CaY$_2$Al [P4/mmm] / r²SCAN / nearest neighbours (Y–Al) 3.12 Å / nearest neighbours (Ca–Ca) 3.54 Å
Hg3AsS4Br [P63mc] / HSE / calculated least direct gap 2.60 eV / calculated band gap with spin-orbit coupling 2.37 eV / calculated least direct gap with spin-orbit coupling 2.57 eV [expt.: optical gap 2.43 eV (taken as an indirect gap, at room temperature, from a Tauc plot of absorption, on a single crystal)]
C24H16Cd2N14O6 [P-1] / r2SCAN+rVV10 / electron density of states mass 11 m_e / effective density of conduction states at 300 K 9.7e+20 per cm³ / distance to the next conduction band 0.01 eV / hole mass 2.3 m_e / hole density of states mass 5.0 m_e / effective density of valence states at 300 K 2.8e+20 per cm³
Sc$_3$MgC [Pmmm] / r²SCAN / electrons per atom (filled shells, Sc 3d) 1.8 / band centre from the Fermi level (filled shells, Sc 3d) -1.53 eV / electrons per atom (filled shells, C 2p) 3.5 / band centre from the Fermi level (filled shells, C 2p) -2.59 eV